* Ga2AlN3 in Cm, no. 8: PET-MAD-S 1.6 (machine-learned potential) volume per atom 11 Å³/atom
* cubic pyrochlore scandium pyrogermanate, under biaxial strain of +1.6% in the (111) plane: DFT-PBEsol volume per atom 10 Å³/atom
* ScInAl4N6 in Cm, no. 8, under biaxial strain of +0.75% in the (010) plane: PET-MAD-S 1.6 (machine-learned potential) volume per atom 12 Å³/atom
* HfTa2O6 in I4/mmm, no. 139: DFT-PBEsol volume per atom 10 Å³/atom
* Na3PO4 (trisodium phosphate) in I-42m, no. 121: DFT (LDA) volume per atom 13 Å³/atom
* VWO5 in I4mm, no. 107, P = 6 GPa: DFT-PBE volume per atom 16 Å³/atom
* galena (PbS) in Fm-3m, started as rocksalt: DFT-PBE volume per atom 28 Å³/atom [lab value: volume 25.98 Å³/atom (200 K, diffraction)]
* ZrNb4C2N3 in R3m, no. 160: DFT-PBEsol volume per atom 11 Å³/atom
* GeSi3O8 in C2, no. 5: DFT-PBEsol volume per atom 15 Å³/atom
* RhCoAl2 in P4/mmm, no. 123, -0.75% uniaxial strain parallel to [100]: RPBE volume per atom 13 Å³/atom
* Pb3S2Te in I4/mmm, no. 139, -1% uniaxial strain parallel to [001]: DFT (LDA) volume per atom 27 Å³/atom
* Ta in Im-3m, +2.4% uniaxial strain along [110]: DFT-PBE volume per atom 18 Å³/atom [lab value: unstrained Ta (Im-3m): volume 18.06 Å³/atom (diffraction)]
* Cd4S3Te in R-3m, no. 166: PET-OMAD-S (machine-learned potential) volume per atom 21 Å³/atom
* TiMoS2Te2 in P3m1, no. 156: PBE+D3(BJ) volume per atom 21 Å³/atom
* Li2HfMoO6 in R3, no. 146: DFT-PBEsol volume per atom 11 Å³/atom
* Ca2ZnH6 in I4/mmm, no. 139: PET-OMAD-S (machine-learned potential) volume per atom 10 Å³/atom
* Au2In2SnSb in P-4m2, no. 115: DFT-PBEsol volume per atom 24 Å³/atom
* Lu2O3 in P-3m1: PET-OMat-S (machine-learned potential) volume per atom 13 Å³/atom [lab value: Lu2O3 (I213): volume 14.02 Å³/atom (diffraction)]
* V3InO6 in R3, no. 146, ISPIN = 1: DFT-PBE volume per atom 23 Å³/atom
* rock-salt MgSe in Fm-3m: DFT-PBEsol volume per atom 20 Å³/atom
* Tl3BiCl6 in Fm-3m, no. 225: MACE-MPA-0+D3(BJ) (machine-learned potential) volume per atom 37 Å³/atom
* 4H-silicon carbide, under biaxial strain of +1% in the (11-20) plane: DFT-PBEsol volume per atom 11 Å³/atom [lab value: unstrained SiC (R3m): volume 10.35 Å³/atom (diffraction)]
* HgCdSeTe in Pmm2, -4.5% biaxial strain in the (010) plane: PET-MAD-S 1.6 (machine-learned potential) volume per atom 31 Å³/atom
* Ga3InO6 in Cm, no. 8: GFN1-xTB (tight binding) volume per atom 12 Å³/atom
* Al2AsP in P3m1, no. 156: DFT-PBEsol volume per atom 22 Å³/atom
* NaInW2O8 (sodium indium tungstate) in P2/c, no. 13, P2/c ordering, 0% unlike pairs: MACE-MPA-0 (machine-learned potential) volume per atom 13 Å³/atom [lab value: NaInW2O8 (P2/c): volume 12.27 Å³/atom (diffraction)]
* β′-AgZn in Pm-3m, +1% uniaxial strain along [111]: PET-OMAD-S (machine-learned potential) volume per atom 15 Å³/atom [lab value: unstrained AgZn (Pm-3m): volume 15.72 Å³/atom (diffraction)]
* MoNiSi4 in R-3m, no. 166: DFT-PBEsol volume per atom 14 Å³/atom
* Y2GeO5 (yttrium oxyorthogermanate) in C2/c, no. 15, under biaxial strain of +1.6% in the (001) plane: DFT-PBE volume per atom 15 Å³/atom [lab value: unstrained Y2GeO5 (C2/c): volume 14.09 Å³/atom (300 K, diffraction)]
* NbNi3 in Pmmn, +1.5% biaxial strain in the (001) plane: PET-MAD-S 1.6 (machine-learned potential) volume per atom 12 Å³/atom [lab value: unstrained NbNi3 (Pmmn): volume 12.44 Å³/atom (diffraction)]
* AlB7N8 in Imm2, no. 44, P = 1.5 GPa: DFT (LDA) volume per atom 9 Å³/atom
* Hf2CN in R-3m, no. 166: DFT (r2SCAN) volume per atom 12 Å³/atom